First-principles data

## InGa5N6 (space group Cm)
HSE06@PBE results
theoretical bandgap: 2.39 eV

## AsNb (space group No. 194)
RPBE results
theoretical bandgap: 0.00 eV
experimental value: AsNb (I41md): band gap 0 eV (metallic, no gap)

## Mg4O8SnTi (space group No. 216)
PBE+U results
theoretical bandgap: 3.05 eV

## BiIn2Sb (space group No. 160), (0001) in-plane biaxial strain of +1.6%
SCAN results
theoretical bandgap: 0.00 eV

## Cu2GaInO4 (space group No. 12), -2% axial strain in the [001] direction
r2SCANh+D4 results
theoretical bandgap: 1.64 eV

## Li2FeO3 (space group Cmc21)
r²SCAN results
theoretical bandgap: 0.74 eV

## TiWO5 (space group I4mm), at 16 GPa
GW (G0W0 from PBEsol) results
theoretical bandgap: 2.38 eV

## NbS4Se4W3 (space group No. 187)
PBE+D3(BJ) results
theoretical bandgap: 0.00 eV

## Fe2InO4 (space group No. 166), spins antiparallel between neighbouring (10-10) planes
GGA-PBE results
remark: doubtful: the gap is so narrow that the bands may be crossed or inverted
theoretical bandgap: 0.13 eV

## Ba2H3NO6 (space group P-62m), +2% uniaxial strain along [0001]
HSE06@PBE results
theoretical bandgap: 4.51 eV

## CNNbTa (space group No. 160), (11-20)-plane biaxial strain: +3%, cell clamped out of plane
DFT-LDA results
theoretical bandgap: 0.00 eV

## Ga2AlAs3 (space group Imm2)
HSE06@PBE results
theoretical bandgap: 1.37 eV

## Ba2OTe (space group P3m1), at 3 GPa
HSE06@PBE results
theoretical bandgap: 1.69 eV
experimental value: Ba2OTe (P4/nmm): optical gap 2.93 eV (for light polarised perpendicular to c, at an unstated temperature, by optical absorption, on a thin flake of a single crystal)

## wurtzite TeZn
DFT-LDA results
theoretical bandgap: 1.37 eV
experimental value: TeZn (P63mc): band gap 2.3 eV (nanostructure, micro-photoluminescence of single nanowires at room temperature)

## C8GeSi7 (space group No. 156)
HSE06@PBE results
theoretical bandgap: 2.89 eV

## MnO4Ru (space group No. 65)
rVV10 results
remark: doubtful
theoretical bandgap: 0.00 eV

## D022 Al3V
GGA-PBE results
theoretical bandgap: 0.00 eV

## Pb4SeTe5Zn2 (space group No. 6), (010) in-plane biaxial strain of -1.6%
GGA-PBE results
theoretical bandgap: 0.56 eV

## Co5Pd (space group No. 8), without spin polarization
r²SCAN results
theoretical bandgap: 0.00 eV

## cubic HfO3Sr
TPSS results
theoretical bandgap: 3.84 eV
experimental value: band gap 6.1 eV (cubic perovskite)

## GeSi (space group No. 8), P = 1.5 GPa
GGA-PBE results
theoretical bandgap: 0.48 eV
experimental value: Si0.5Ge0.5 (alloy, amorphous): optical gap 1.43 eV (film, hydrogenated a-Si,Ge:H, about 50 at.% Ge, magnetron sputtered, Tauc plot)

## LiSbZn (space group No. 186), [010] axis strained by +2.4%, remaining dimensions unchanged
HSE06@PBE results
theoretical bandgap: 0.75 eV

## CdP2Sn (space group No. 156)
revTPSS results
theoretical bandgap: 0.00 eV
experimental value: CdP2Sn (chalcopyrite, I-42d): band gap 1.17 eV (298 K, direct)

## rock-salt PbTe (space group No. 225)
TASK results
theoretical bandgap: 1.58 eV
experimental value: band gap 0.3 eV (rock-salt)

## PtO2, sheet
HSE06@PBE results
theoretical bandgap: 3.28 eV

## BLiO4Si (space group No. 82), lattice fixed to that of LiBGeO4
HSE06@PBE results
theoretical bandgap: 7.93 eV

## CoMoRuTi (space group No. 47), lattice fixed to that of WMoRuCo
GGA-PBEsol results
theoretical bandgap: 0.00 eV

## MgO4Zn3 (space group No. 156)
GW (G0W0 from PBEsol) results
theoretical bandgap: 2.54 eV
experimental value: Mg0.25Zn0.75O (alloy, wurtzite, P63mc): band gap 3.8 eV (film, 300 K, optical absorption)

## Mo4SSe7 (space group No. 8), +0.8% axial strain in the [010] direction
GFN1-xTB (tight binding) results
remark: doubtful: it relaxed to a cell whose proportions differ from the given one's by over 8%
theoretical bandgap: 0.91 eV

## BaFCl (space group P4/nmm)
GLLB-SC results
theoretical bandgap: 9.36 eV

## O3SnSr (space group No. 148)
HSE06@PBE results
theoretical bandgap: 4.45 eV
experimental value: O3SnSr (Pnma): band gap 4.16 eV

## B1 BaS
DFT-LDA results
theoretical bandgap: 1.86 eV
experimental value: band gap 3.81 eV (an indirect gap, at an unstated temperature)